DFT results

[rev-vdW-DF2] Ge2SSe (space group P4/mmm): θD^el = 367.1 K
[LDA] elemental silicon-III (remark: doubtful): θD^el = 636.9 K; vs measured: Debye temperature 517 K (polycrystal, calorimetric, low-temperature heat capacity)
[r2SCAN] AuCrO2 (space group C2/m): θD^el = 359.2 K
[PBE] CsLi3S2 (space group P-3m1): θD^el = 136.8 K
[PBE] Ge2Si (space group P3m1): θD^el = 410.8 K
[r2SCAN] Al3As2Sb (space group P3m1): θD^el = 360.8 K
[PBEsol] fluorite-type AuGa2: θD^el = 175.1 K; vs measured: Debye temperature 140 K (from 197Au recoil-free fraction, Mössbauer recoil-free fraction)
[PBEsol] PbSi5C6 (space group P31m): θD^el = 805.0 K